Computed values

[HSE06 hybrid DFT] (110) fergusonite YTaO₄ surface (C2/c, no. 15), 14.2 Å film: theoretical E_g (direct) = 5.229 eV [experiment: bulk YTaO4 (C2/c): band gap 5.0 eV (transmittance)]
[r2SCAN meta-GGA] VWAl (P3m1): V/N = 14.7 A^3/atom
[r2SCAN meta-GGA] Mg₈LaZn₄ (I4/mmm, no. 139), neutral Zn-on-La antisite defect (Zn_La), 52-atom cell: density of states N(E) averaged over approximately E_F ± 0.4 eV = 0.356 states/eV per atom
[DFT (PBEsol)] ZnSe₂ (Fm3̄m, no. 225): V/N = 20.7 A^3/atom